Computed values

4H-ZnS, started as P63mc (form 1); Stillinger-Weber (force field); volume 19.7 Å³ per atom [observed: volume 19.81 Å³/atom (4-layer polytype, diffraction)]
Sn2SSe in R-3m; DFT-LDA; volume 24.4 Å³ per atom
Mg3Lu in Pm-3m; r2SCAN+rVV10; volume 24.0 Å³ per atom
NaTlZn2F6 in Pmm2; GGA-PBEsol; volume 13.4 Å³ per atom
CdMg4O5 in I-4m2, +1.6% biaxial strain in the (001) plane; r2SCAN+rVV10; volume 12.6 Å³ per atom
Mg4Ga2O7 in P63/mmc, at 4 GPa; GGA-PBEsol; volume 11.0 Å³ per atom
HfVSe4 in P2/m, -1.5% biaxial strain in the (100) plane; PBE+D3(BJ); volume 21.0 Å³ per atom
MnFe2Pt3Ni6 in Pmm2; GGA-PBEsol; volume 12.0 Å³ per atom